LiAgSe (space group P21), +1.5% biaxial strain in the (001) plane; DFT-PBEsol; lattice constant a 4.167 Å; lattice constant b 7.984 Å; length of lattice vector c 6.651 Å; crystal density 5.819 g/cm³; mean nearest-neighbour (NN) spacing 2.641 Å; shortest Li–neighbor distance in the first coordination shell 2.611 Å
CePd2Si2 (space group No. 139), -0.8% biaxial strain in the (001) plane; DFT-PBEsol; lattice constant a 4.099 Å; length of lattice vector c 10.07 Å; crystal density 8.025 g/cm³; mean nearest-neighbour (NN) spacing 2.541 Å; shortest Si–neighbor distance in the first coordination shell 2.335 Å; longest Si bond length in the first coordination shell 2.455 Å; vs experimental value: unstrained CePd2Si2 (ThCr2Si2 type, I4/mmm): a = 4.237, c = 9.888 Å (powder diffraction)
BaTiO2S (space group No. 123), at 10 GPa; DFT-PBE; lattice constant a 4.033 Å; length of lattice vector c 4.671 Å; crystal density 5.447 g/cm³; mean nearest-neighbour (NN) spacing 2.247 Å; mean Ti-site bond distance (CN = 4) 2.017 Å
In3Ga4P7 (space group No. 160); DFT-PBEsol; lattice constant a 3.975 Å; length of lattice vector c 68.49 Å; crystal density 4.465 g/cm³; mean nearest-neighbour (NN) spacing 2.399 Å; shortest P–neighbor distance in the first coordination shell 2.346 Å; longest P bond length in the first coordination shell 2.541 Å
CoTa2O6 (space group No. 12); DFT-PBEsol; lattice constant a 9.797 Å; lattice constant b 3.753 Å; length of lattice vector c 6.503 Å; crystal density 7.942 g/cm³; mean nearest-neighbour (NN) spacing 1.881 Å; lattice parameter β (conventional cell) 115.3 deg
Si3As3N (space group No. 176), +3% biaxial strain in the (0001) plane; DFT (r2SCAN); lattice constant a 9.533 Å; length of lattice vector c 3.748 Å; crystal density 3.637 g/cm³; mean nearest-neighbour (NN) spacing 2.026 Å; shortest As–neighbor distance in the first coordination shell 2.370 Å; longest As bond length in the first coordination shell 2.444 Å
LiMgAuSn (space group No. 216); DFT (r2SCAN); lattice constant a 6.626 Å; crystal density 7.922 g/cm³; mean nearest-neighbour (NN) spacing 2.869 Å; vs experimental value: a = 6.465 Å (diffraction)
ordered Ga0.5Al0.5N (space group No. 31), -3% biaxial strain in the (100) plane; DFT-PBEsol; lattice constant a 3.218 Å; lattice constant b 5.286 Å; length of lattice vector c 4.940 Å; crystal density 4.930 g/cm³; mean nearest-neighbour (NN) spacing 1.878 Å; shortest N–neighbor distance in the first coordination shell 1.858 Å
IrRhCo8 (space group No. 156), +1.5% biaxial strain in the (0001) plane; DFT-PBE; lattice constant a 2.626 Å; length of lattice vector c 20.18 Å; crystal density 10.56 g/cm³; mean nearest-neighbour (NN) spacing 2.504 Å; shortest Ir–neighbor distance in the first coordination shell 2.609 Å; longest Ir bond length in the first coordination shell 2.626 Å
MoSSe (space group P-6m2), +1% uniaxial strain along [11-20]; rev-vdW-DF2; lattice constant a 3.235 Å; length of lattice vector c 12.65 Å; crystal density 5.959 g/cm³; mean nearest-neighbour (NN) spacing 2.473 Å; shortest S–neighbor distance in the first coordination shell 2.422 Å; longest S bond length in the first coordination shell 2.431 Å
Co6TiSiGe5 (space group P6mm); DFT-PBEsol; lattice constant a 4.933 Å; length of lattice vector c 7.633 Å; crystal density 8.183 g/cm³; mean nearest-neighbour (NN) spacing 2.412 Å; shortest Co–neighbor distance in the first coordination shell 2.375 Å; longest Co bond length in the first coordination shell 2.564 Å
Mo4Cr4CN7 (space group No. 156); DFT-PBE (remark: doubtful); lattice constant a 2.784 Å; length of lattice vector c 21.79 Å; crystal density 7.969 g/cm³; mean nearest-neighbour (NN) spacing 2.080 Å; shortest Cr–neighbor distance in the first coordination shell 2.034 Å; longest Cr bond length in the first coordination shell 2.067 Å
W3Ge2Si4 (space group No. 8), at 8 GPa; DFT (r2SCAN); lattice constant a 8.480 Å; lattice constant b 3.210 Å; length of lattice vector c 9.642 Å; crystal density 11.06 g/cm³; mean nearest-neighbour (NN) spacing 2.583 Å; shortest Si–neighbor distance in the first coordination shell 2.564 Å
Ta2AsP (space group Imm2), -1.5% biaxial strain in the (001) plane; DFT-PBE; lattice constant a 3.328 Å; lattice constant b 3.369 Å; length of lattice vector c 11.77 Å; crystal density 11.77 g/cm³; mean nearest-neighbour (NN) spacing 2.546 Å; shortest As–neighbor distance in the first coordination shell 2.593 Å
Sr2ZnBi2 (space group Ibam), +2.4% uniaxial strain along [001]; DFT (r2SCAN); lattice constant a 7.000 Å; lattice constant b 13.80 Å; length of lattice vector c 7.085 Å; crystal density 6.389 g/cm³; mean nearest-neighbour (NN) spacing 3.017 Å; shortest Bi–neighbor distance in the first coordination shell 2.839 Å
Cs2PbGeI6 (space group No. 123); DFT-PBE; lattice constant a 6.242 Å; length of lattice vector c 12.40 Å; crystal density 4.492 g/cm³; mean nearest-neighbour (NN) spacing 3.307 Å; shortest Ge–neighbor distance in the first coordination shell 2.963 Å; longest Ge bond length in the first coordination shell 3.121 Å